At the HSE level, MoO6Zn3 (R3) (+1% biaxial strain parallel to (0001)) shows a calculated bandgap of 3.27 eV. According to SevenNet-l3i5 (machine-learned potential), CoHfZn (Cmcm) has a V/N of 15.1 Å3/atom. At the GGA-PBEsol level, Ag8Au2InSb (C2/m) (external pressure of 5 GPa) (remark: without LO-TO splitting) shows an ω_max(Γ) of 181 cm⁻¹. At the HSE12s level, ordered Mg0.5Zn0.5GeAs2 (I-4) (lattice parameters set to MgZnSi2As4 values) shows a calculated bandgap of 1.39 eV. At the vdW-DF-cx level, Ir2AgAuSn8 (I4/mmm) (+6.75% shear strain between [001] and [100]) shows a mean density of states in a window of roughly ±0.4 eV centred on E_F of 0.444 states/eV per atom. At the optB86b-vdW level, Cu3MoN4 (Pmn2_1) shows a mean density of states in a window of roughly ±0.4 eV centred on E_F of 0.734 states/eV per atom. At the r²SCAN level, In2O3 (R3m) (remark: doubtful) shows a mean κ_lat (T = 300 K) of 6.356 W/mK, a phonon thermal conductivity along the c-axis at 300 K of 5.898 W/mK and an average lattice thermal conductivity of the isotopically pure crystal at 300 K of 6.360 W/mK. As measured, In2O3 (Ia-3) has a thermal conductivity of 10 W/(m K) (ceramic, 298 K, approximate value). As measured, In2O3 (cubic, Ia-3) has a thermal conductivity of 13.09 W/(m K) (single crystal, 298 K). According to LDA, MgZnO2 (P-6m2) (+3% biaxial strain in the (10-10) plane, other dimensions held) has a strain energy per atom of 18.69 meV atom⁻¹ and a half-trace of the in-plane stress tensor (compression negative) of 8.976 GPa. According to r2SCAN-L, BaO3Zr (I4/mcm) (-1.5% biaxial strain parallel to (001)) has a V/N of 14.6 Å3/atom. In experiments on unstrained BaO3Zr (Pm-3m), the volume is 14.73 Å³/atom (diffraction). According to r²SCAN, Ca2CdO6W (R3) has a density ρ of 5.979 g/cm³, an average nearest-neighbour interatomic distance of 2.029 Å, a unit cell dimension a of 5.637 Å, a length of lattice vector c of 14.30 Å and a mean distance between the tungsten site and the 6 closest atoms of 1.929 Å. At the r²SCAN level, IrPt2 (P-3m1) shows a C13 of 219.5 GPa, a C33 of 490.9 GPa, a C44 of 117.3 GPa, a Hill-averaged Poisson ratio of 0.344, a longitudinal wave speed c_L in a polycrystal of 4.555 km s⁻¹ and a transverse elastic wave velocity in the polycrystal of 2.222 km s⁻¹. According to HSE, AuCuZr (I4mm) has a calculated bandgap of 0.00 eV. At the GGA-PBEsol level, CsKSe (P4/nmm) shows a calculated bandgap of 2.02 eV. According to r²SCAN, PtRh2 (Cmcm) has an intrinsic resistivity at 300 K of 17.6 μΩ-cm. At the PBEsol+D3 level, Ag3C6LiNa2 (R32) (+0.75% axial strain in the [11-20] direction) shows a calculated direct gap E_g,dir of 2.150 eV. At the MACE-MPA-0 (machine-learned potential) level, GaSiSrZn2 (I4mm) (+1.6% axial strain in the [100] direction) shows a V/N of 20.3 Å3/atom. According to optB86b-vdW, Hf2InTa (P4/mmm) has a mean density of states in a window of roughly ±0.2 eV centred on E_F of 0.902 states/eV per atom and a Fermi-surface average of v_F of 3.699 10⁵ m/s. According to rVV10, Br4F4Pb3Sn (Cm) has a softest optical mode frequency at q = 0 (negative if unstable) of 32.19 cm⁻¹. According to GGA-PBEsol, ordered Mg0.5Hg0.5Se0.75S0.25 (Pm) has a bulk modulus of 51 GPa. At the PET-OMAD-S (machine-learned potential) level, ordered Cd0.2Hg0.4Zn0.4Te (R3m) (remark: without LO-TO splitting) shows an ω_max(Γ) of 184 cm⁻¹. At the r2SCAN+rVV10 level, ordered Hf0.25Zr0.75S0.25Te1.75 (P3m1) (remark: without LO-TO splitting) shows an ω_max(Γ) of 276 cm⁻¹. According to GGA-PBEsol, Ir4Ni (R-3m) (-3% biaxial strain parallel to (0001)) has a softest optical mode frequency at q = 0 (negative if unstable) of 67.81 cm⁻¹. According to r²SCAN, AlAuMoTi (Pmmm) has a calculated bandgap of 0.00 eV. At the r²SCAN level, CSi3 (Imm2) (remark: without LO-TO splitting) shows an ω_max(Γ) of 678 cm⁻¹.